Fe2Pd2Ni3 (space group C2/m), +1.6% biaxial strain in the (001) plane by GGA-PBEsol → calculated band gap 0.00 eV
CdSbO2F (space group P21/m, monoclinic), uniaxial [010] strain of +2% by HSE06+D3 → calculated band gap 3.10 eV
C16H8Br8GaS4Se8 (space group C2/c, monoclinic), uniaxial [001] strain of -0.5% by r2SCAN+D3(BJ)-ATM → calculated band gap 0.00 eV
ordered CdSnSb1.5P0.5 (space group C2, monoclinic) by LDA → calculated band gap 0.00 eV
ScTaCo4Ga2 (space group P-6m2, hexagonal) by HSE → calculated band gap 0.00 eV
CoNiCu3Al5 (space group P4mm, tetragonal) by HSE → calculated band gap 0.00 eV
ZrSnSe4 (space group P2/m), on the lattice of ZrPtSe4 by r2SCAN+rVV10 → calculated band gap 0.00 eV
Ti2TaCu6 (space group P6/mmm), at 1.5 GPa by vdW-DF-cx → calculated band gap 0.00 eV
La2AgAs2O (space group C2/m, monoclinic), uniaxial [001] strain of +0.8% by GGA-PBEsol → calculated band gap 0.00 eV
TiSn3S7Te (space group P3m1, trigonal) by r2SCAN+rVV10 → calculated band gap 0.00 eV
C2H12N12O4 (space group C2/c), at 2 GPa by HSE06+D3 → calculated band gap 3.33 eV
TaAu (space group P4/mmm) by HSE12s → calculated band gap 0.00 eV
Al2Si2O7 (space group P21/m, monoclinic) by HSE → calculated band gap 6.37 eV
C4H10N4O2 (space group P-1, triclinic), external pressure of 2 GPa by r2SCAN0 (remark: doubtful: the cell may not be fully relaxed) → calculated band gap 7.29 eV
RbKLiP (space group P21/m, monoclinic) by TPSSh → calculated band gap 1.56 eV
ordered In1.5Al0.5NAs (space group P3m1, trigonal) by HSE → calculated band gap 0.00 eV
K3MoS4 (space group I-43m, cubic) by LAK → calculated band gap 0.00 eV
TiNb3CN3 (space group P3m1, trigonal), biaxially strained by -0.8% in the (0001) plane by HSE → calculated band gap 0.00 eV
FeCo2Ga (space group Fm-3m), at 4.5 GPa by PBEsol+DMFT → calculated band gap 0.00 eV; vs experiment: FeCo2Ga (Fm-3m) at ambient pressure: band gap 0 eV (metallic, no gap)
PdSn4 (space group Ccce, orthorhombic), biaxially strained by +2% in the (001) plane by GGA-PBEsol → calculated band gap 0.00 eV
Zr2CoSi2 (space group C2/m, monoclinic), uniaxial [001] strain of +1.5% by r²SCAN → calculated band gap 0.00 eV
FePt3 (space group I4/mmm, tetragonal) by HSE12s → calculated band gap 0.00 eV
Cs2SiS3 (space group C2/m, monoclinic) by EV93 → calculated band gap 3.40 eV
BaPbSn2O6 (space group Amm2, orthorhombic), biaxially strained by +0.5% in the (001) plane by GGA-PBEsol → calculated band gap 1.20 eV
Se (selenium) (space group Pnnm, orthorhombic) by B3LYP → calculated band gap 2.22 eV; vs experiment: Se (hexagonal, P3121): band gap 1.74 eV (300 K)
ZrSn3Se6Te2 (space group P3m1, trigonal) by MS-PBEl → calculated band gap 0.00 eV
BaIrGa2 (space group R-3m, rhombohedral) by GGA-PBEsol → calculated band gap 0.00 eV
ScOCl (scandium oxychloride) (space group C2/m, monoclinic) by DD-r2SCANH → calculated band gap 7.05 eV
InSiTe3, two-dimensional crystal by GGA-PBEsol → calculated band gap 0.85 eV
CsCl-type PdCu by sX-LDA → calculated band gap 0.00 eV; vs experiment: band gap 0 eV (metallic, no gap)
Mn2CoIn (space group F-43m, cubic), ε_biax = +3.6% in the (001) plane, all other strains zero by GGA-PBEsol (remark: doubtful) → calculated band gap 0.00 eV
NiTiO3 (nickel titanate) (space group Pnma, orthorhombic) by HSE → calculated band gap 3.40 eV